Calculated properties

When HfSn3S6Se2 (P3m1, #156) ((10-10) biaxial strain, ε = +1.5%) is calculated with HSE06+D3, the volume per atom is 24.8 Å³/atom.
We ran PET-OMat-S (machine-learned potential) on Ti3Si4C7 (R3m, #160) (P = 1.5 GPa) and found that its volume per atom is 11.6 Å³/atom.
We ran BEEF-vdW on Hf3Co2Ru2Si5 (Pmm2, #25) and found that its volume per atom is 16.3 Å³/atom.
When Zn2LuSbO6 (C2/m, #12) is calculated with DFT (r2SCAN), the volume per atom is 11.7 Å³/atom.
When Ba4PbO5 (I4, #79) is calculated with DFT (r2SCAN), the volume per atom is 20.6 Å³/atom.
We ran vdW-DF-cx on AgIrS2 (P-3m1) and found that its volume per atom is 17.4 Å³/atom.
We ran DFT (r2SCAN) on CrHfF6 (I4/mmm) (no spin) and found that its volume per atom is 15.7 Å³/atom.
When AgAlS2 (silver aluminum sulfide) (Pna21, #33) is calculated with PET-OMAD-S+D3(BJ) (machine-learned potential), the volume per atom is 20.1 Å³/atom. In experiments on AgAlS2 (P3m1), the volume is 18.14 Å³/atom (diffraction).
We ran r2SCAN+D3(BJ) on C9H7P3 (P-1, #2) (remark: doubtful: the cell isn't fully relaxed) and found that its volume per atom is 13.1 Å³/atom.
When AlB4N5 (I-4, #82) ([001] axis strained uniaxially by +1.5%) is calculated with GFN1-xTB (tight binding), the volume per atom is 6.9 Å³/atom.
We ran DFT (PBEsol) on Cd3BN3 (P4/mmm) and found that its volume per atom is 13.3 Å³/atom.
We ran rVV10 on Zr4Ti4CuAg3 (I4mm, #107) and found that its volume per atom is 19.1 Å³/atom.